DFT results

Crystal; Space group; System; Method; Remark; Result; experiment
rhombohedral InCu3O2; R-3m; -; PBEsol; -; "unit cell dimension a 5.741 Å; length of lattice vector c 9.734 Å; mass density 6.051 g/cm^3; average nearest-neighbor distance 1.940 Å; shortest bond length from In to its first coordination sphere 2.451 Å; longest In bond length in the first coordination shell 2.451 Å"; -
monoclinic CoRu; P2/m; -; MACE-MPA-0 (machine-learned potential); -; minimum optical phonon frequency ω_min at the Γ point (imaginary modes negative) 83.97 cm^-1; -
tetragonal LiBeAs; P4/nmm; under uniaxial strain of +2% in the [100] direction; PET-OMat-S (machine-learned potential); -; average volume per atom 15 Å^3/atom; unstrained LiBeAs (P4/nmm): volume = 14.57 Å³/atom (diffraction)
rhombohedral Hf2WMo2C5; R-3m; -3% (0001) biaxial strain; PBEsol; -; "DOS within ~0.2 eV of EF 0.473 states/eV per atom; strain energy Es 32.37 meV/atom; mean in-plane stress σ∥ (positive = tensile) -14.69 GPa"; -
WNbS3Se; -; 2D slab, uniaxial ΔL/L0 = -0.75% along the in-plane direction orthogonal to a shortest lattice vector; PET-OMat-S (machine-learned potential); -; "strain energy Es 0.541 meV/atom; 2D uniaxial stress σ (positive in tension) -0.719 N/m"; -
hexagonal Li6PBi; P-6m2; -0.75% (0001) biaxial strain; PBE0; -; calculated minimum vertical band gap 2.307 eV; -
SnGeSi4; Imm2; -; PBEsol; doubtful: the gap is so narrow that the bands may be inverted; hole effective mass (harmonic mean over directions) 0.152 m₀; -
rhombohedral ErNbO2; R-3m; -; PBEsol; -; "mass density 10.32 g/cm^3; average nearest-neighbor distance 2.260 Å; unit cell dimension a 3.236 Å; length of lattice vector c 15.55 Å; mean bond length between the Er site and its 6 nearest neighbours 2.303 Å"; -